According to r2SCAN meta-GGA, CaCu5-type Cu<sub>5</sub>Y [P6/mmm] has a lattice constant a of 4.9943 Å and a lattice constant c of 4.0368 Å. In the lab, it shows a = 5.005, c = 4.097 Å (diffraction).

At the r²SCAN+rVV10 level, a freestanding (101)-oriented Hf<sub>0.5</sub>Zr<sub>0.5</sub>O<sub>2</sub> thin film 8 cation layers thick, cut from the ferroelectric orthorhombic Pca2_1 phase ([001] polar axis, Hf and Zr on alternating atomic planes, adsorption of 1 H<sub>2</sub>O per face plus transfer of 1 H⁺ from the positive to the negative face in each 37 Å² cell) (remark: not checked against measurements) shows a spacing between cation layers 1 and 2 (counted from the polarization's positive face) of 1.648 Å, a spacing between cation layers 2 and 3 (counted from the polarization's positive face) of 1.839 Å, a spacing between cation layers 3 and 4 (counted from the polarization's positive face) of 1.827 Å, a spacing between cation layers 4 and 5 (counted from the polarization's positive face) of 1.813 Å, a spacing between cation layers 5 and 6 (counted from the polarization's positive face) of 1.799 Å and a spacing between cation layers 6 and 7 (counted from the polarization's positive face) of 1.856 Å.

At the ωB97M-V/SMD//B3LYP-D4 with 12 explicit outer waters level, the aqueous equilibrium [Sn(OH)2(H2O)4]²⁺ ⇌ [Sn(OH)3(H2O)3]⁺ + H⁺ (remark: this method missed its lab check; the method's mean absolute error on like measurements is 1.6 log units; a structure keeps a stray imaginary mode) shows a pKa at 25 °C of 0.1 and a standard Gibbs energy of reaction at 25 °C of 0.6 kJ/mol.

At the harmonic transition-state theory on optB88-vdW//rev-vdW-DF2 level, CH<sub>2</sub>CH* → CH<sub>2</sub>C* + H* on the Si-terminated TaSi<sub>2</sub>(10-12) surface (remark: the same calculation in rev-vdW-DF2 missed its lab check on barriers) shows a log10 of the forward rate constant in s⁻¹ (200 °C) of 5.7, a log10 of the forward rate constant in s⁻¹ (300 °C) of 7.0, a log10 of the forward rate constant in s⁻¹ (400 °C) of 8.0 and a log10 of the backward rate constant in s⁻¹ (300 °C, per site at unit coverages) of 5.1.

At the ωB97M-V//ωB97X-D3(BJ) level, gas-phase elimination of an atomic fluorine anion from ReF<sub>4</sub>⁻ to leave ReF<sub>3</sub> (remark: not checked against measurements; a ground state's spin is unsure) shows a dissociation energy at 0 K of 4.37 eV.

According to rev-vdW-DF2 on r²SCAN+rVV10 geometries, single Ta atom on freestanding monolayer 1H-MoTe<sub>2</sub> with a V_Mo defect (remark: not checked against measurements; leaving the opening costs more) has a barrier to pass through the sheet from its deepest site of 7.34 eV.

According to r²SCAN+rVV10, the reaction Si-N + NH3 → Si-NH2 + H-N of one molecule with one Si-N bond in Si<sub>52</sub>N<sub>56</sub>H<sub>16</sub> supercell representing Si-rich amorphous SiN:H with 13 at% H (molecule adsorbed but not yet reacted at one 1.75 Å bond chosen as representative, with 4 N around the target Si and 3 Si around the leaving N, at 118° and 127° to the bond) (remark: the glass is a bond-switching model) has a distance from the attacked Si to the leaving N of 1.75 Å, a distance from the attacked Si to the molecule's N of 5.54 Å, a distance from the molecule's N to the transferred H of 1.02 Å and a distance from the leaving N to the transferred H of 4.27 Å.

At the transition-state theory on HSE06-D3(BJ)//r²SCAN+rVV10 level, HfI4 adsorbed on a full inhibitor layer of (dimethylamino)trimethylsilane (bound by SiMe3(NMe2) + H* → SiC3H9* + C2H7N; 2.5 per nm²), less one molecule per cell, on amorphous HfO<sub>2</sub> film surface with an areal OH density of 6.7/nm² (simulation cell cross-section 1.19 nm²) (remark: not checked against measurements; it binds more strongly between the inhibitors; one patch of a glass that a learned potential made; with estimated vibrations) shows a Arrhenius activation energy of molecular desorption (250 °C) of 1.91 eV, a log10 of the rate constant of molecular desorption in s⁻¹ (150 °C) of -3.5, a log10 of the rate constant of molecular desorption in s⁻¹ (250 °C) of 0.9 and a log10 of the rate constant of molecular desorption in s⁻¹ (350 °C) of 3.8.

According to transition-state theory on RPBE with r²SCAN+rVV10's prefactor, an isolated W adatom on a monolayer of Au grown pseudomorphically on W(110) (remark: not checked against measurements; the adatom is metastable, as it's lower once it enters or rearranges the surface; functionals disagree on its spin; the added element's arrangement is assumed) has a rate per path of hopping in the easiest direction (25 °C) of 20000 s⁻¹, a rate per path of hopping in the easiest direction (100 °C) of 840000 s⁻¹, a rate per path of hopping in the easiest direction (250 °C) of 5.9e+07 s⁻¹ and a rate per path of hopping in the easiest direction (400 °C) of 6.2e+08 s⁻¹.

According to TASK, an O vacancy near the interface of the (001) face of monoclinic HfO<sub>2</sub> on amorphous SiO<sub>2</sub> (0.5 Å inside the m-HfO<sub>2</sub> layer, measured from interface 2) (remark: one site in one model; the same calculation in HSE06 missed its lab check) has a transition level above valence band of monoclinic HfO2 (0/-1) of 4.84 eV and a transition level above valence band of monoclinic HfO2 (-1/-2) of 5.47 eV.

At the r2SCAN meta-GGA level, F impurity at an interstitial site in the Σ75 asymmetric GB of fcc Cu, θ = 52.2°, (3 -4 0)/(2 -11 10) (site ranked 57 of 62 by stability with a machine-learned interatomic potential (1 = most stable), 1.04 solute atoms/nm²) (remark: not checked against measurements; it moved off that site as it relaxed) shows a segregation energy from its most stable site in bulk Cu (negative if bound) of -1.08 eV.

According to r²SCAN+rVV10//rev-vdW-DF2, the reaction SiBrCl3* → SiCl3* + Br* on Si-terminated TiSi(210) (axes b < c < a) (remark: the same calculation in rev-vdW-DF2 missed its lab check) has an activation barrier from the adsorbed reactant of 0.34 eV and an energy of the transition state relative to the gas-phase reactant of -0.33 eV.

According to ωB97M-V//r²SCAN+rVV10, HfBr<sub>4</sub>/a-SiO<sub>2</sub> (dried surface, strained exposed Si, 1.4 free OH nm⁻²) (molecular adsorbate, areal density 0.69 nm⁻²) (remark: the same calculation in r2SCAN+rVV10 missed its lab check; one small patch, and a learned potential made the glass; the surface is metastable, as it has a lower form; at best metastable, as a reacted form is lower in r2SCAN+rVV10) has an adsorption energy (negative if bound) of -1.31 eV.

At the HISS level, self-trapped holes (a peroxide at charge +2) in amorphous In-Ga-Zn oxide (In:Ga:Zn = 2:1:2) (on atoms within a few Å of an O site at the top of the valence band, originally bonded to In at 2.02 Å, In at 2.08 Å, Zn at 2.14 Å, Fermi level at the conduction band minimum, against the perfect film) (remark: a learned potential made the glass; not checked against measurements, and a related check on crystals missed; one site in one model; includes a lasting rearrangement of the glass) shows a formation energy (charge +2) of 3.70 eV.

At the r2SCAN meta-GGA level, an O atom (bonded to 2 In and 2 Ga; 3.05 Å from the defect) at an O vacancy (charge 0; the missing O was bonded to 1 In and 2 Ga; nearest metals Ga at 1.6 Å, In at 1.7 Å, Ga at 2.4 Å, Zn at 2.6 Å and In at 3.4 Å) in a-InGaZnO (In:Ga:Zn = 3:1:1) (remark: such values missed their lab check; a learned potential made the glass) shows a quadrupole coupling C_Q of ¹⁷O of 2.44 MHz and a field-gradient asymmetry η of 0.57.

According to PBE0-D3(BJ) on r²SCAN+rVV10 geometries, the reaction Si-Si + H2O → Si-OH + H-Si of one molecule with one Si-Si bond in a-SiO_x with x = 1.75 (simulation cell: Si<sub>40</sub>O<sub>70</sub>) (mean of representative bonds, n = 3) (remark: barely checked against measurements; the glass is a bond-switching model; probably about 0.2 eV too low, to judge by coupled cluster on molecules; many such bonds gave no path) has a transition-state energy (relative to the free gas and the empty glass) of 1.87 eV and an activation barrier (from the molecule's lowest state beside the bond) of 2.09 eV.